[PET-MAD-S 1.6 (machine-learned potential)] AgCu2Sb (P3m1): elastic constant C44 = 10.00 GPa
[SevenNet-0 (machine-learned potential)] InCu2Sb (P-6m2): elastic constant C44 = 19.18 GPa, Poisson's ratio (Hill average) = 0.403, longitudinal speed of sound in a polycrystal = 3.507 km/s, transverse speed of sound in a polycrystal = 1.414 km/s, elastic Debye temperature = 177.6 K
[PBE] ScNi2In (Fm-3m): elastic constant C44 = 71.02 GPa, Drude plasma energy (mean over directions) = 5.197 eV, resistivity times mean free path, ρλ (mean over directions) = 9.381 10⁻¹⁶ Ω m², Poisson's ratio (Hill average) = 0.308, longitudinal speed of sound in a polycrystal = 5.044 km/s, transverse speed of sound in a polycrystal = 2.658 km/s
[SevenNet-0 (machine-learned potential)] CoAlNi (P3m1): elastic constant C44 = 75.84 GPa, Poisson's ratio (Hill average) = 0.340, longitudinal speed of sound in a polycrystal = 5.925 km/s, transverse speed of sound in a polycrystal = 2.915 km/s, elastic Debye temperature = 428.2 K
[MACE-MPA-0 (machine-learned potential)] FeCoO2 (P3m1): elastic constant C44 = 38.96 GPa, Poisson's ratio (Hill average) = 0.368, longitudinal speed of sound in a polycrystal = 6.468 km/s, transverse speed of sound in a polycrystal = 2.958 km/s, elastic Debye temperature = 451.3 K
[MACE-MPA-0 (machine-learned potential)] α-quartz GeO2: elastic constant C44 = 31.98 GPa, Poisson's ratio (Hill average) = 0.239, longitudinal speed of sound in a polycrystal = 4.336 km/s, transverse speed of sound in a polycrystal = 2.539 km/s, elastic Debye temperature = 344.8 K; vs experimental value: C44 = 37 GPa (single crystal, Brillouin scattering), longitudinal speed of sound = 4.1 km/s (α-quartz, polycrystal), transverse speed of sound = 2.55 km/s (α-quartz, polycrystal); GeO2 (amorphous): Poisson's ratio = 0.209 (298 K), Debye temperature = 307 K (from elastic constants, sound velocities)
[PET-OMat-S (machine-learned potential)] Fe2Co7Pd (P3m1): elastic constant C44 = 38.09 GPa, Poisson's ratio (Hill average) = 0.339, longitudinal speed of sound in a polycrystal = 4.898 km/s, transverse speed of sound in a polycrystal = 2.420 km/s, elastic Debye temperature = 357.8 K
[SevenNet-0 (machine-learned potential)] ThSbTe (P4/nmm): elastic constant C44 = 23.20 GPa, Poisson's ratio (Hill average) = 0.356, longitudinal speed of sound in a polycrystal = 3.212 km/s, transverse speed of sound in a polycrystal = 1.520 km/s, elastic Debye temperature = 163.6 K
[MACE-MPA-0 (machine-learned potential)] rhombohedral Bi (R-3m): elastic constant C44 = 7.26 GPa; vs experimental value: C44 = 11.3 GPa (single crystal, 293 K, ultrasonic)
[PET-OMat-S (machine-learned potential)] Cd6HgTe7 (R3m): elastic constant C44 = 10.95 GPa, Poisson's ratio (Hill average) = 0.333, longitudinal speed of sound in a polycrystal = 2.975 km/s, transverse speed of sound in a polycrystal = 1.488 km/s, elastic Debye temperature = 149.9 K
[PBE] CsCl-type PdAl (remark: doubtful: the cell isn't fully relaxed): elastic constant C44 = 78.67 GPa, Poisson's ratio (Hill average) = 0.355, longitudinal speed of sound in a polycrystal = 5.393 km/s, transverse speed of sound in a polycrystal = 2.559 km/s, elastic Debye temperature = 350.6 K
[MACE-MPA-0 (machine-learned potential)] AgCd2OH3 (P4/mmm): elastic constant C44 = 12.55 GPa
[SevenNet-l3i5 (machine-learned potential)] La2HgSnO6 (R-3): elastic constant C44 = 13.71 GPa, Poisson's ratio (Hill average) = 0.406, longitudinal speed of sound in a polycrystal = 3.847 km/s, transverse speed of sound in a polycrystal = 1.531 km/s, elastic Debye temperature = 206.0 K
[PET-OMAD-S (machine-learned potential)] Au2BiSn (P-6m2): elastic constant C44 = 18.81 GPa, Poisson's ratio (Hill average) = 0.391, longitudinal speed of sound in a polycrystal = 2.966 km/s, transverse speed of sound in a polycrystal = 1.256 km/s, elastic Debye temperature = 146.8 K
[PBEsol] Ti2TaNbRu4 (P4/mmm): elastic constant C44 = 88.19 GPa
[PET-OMat-S+D3(BJ) (machine-learned potential)] ordered InSe0.75S0.25 (P3m1): elastic constant C44 = 7.21 GPa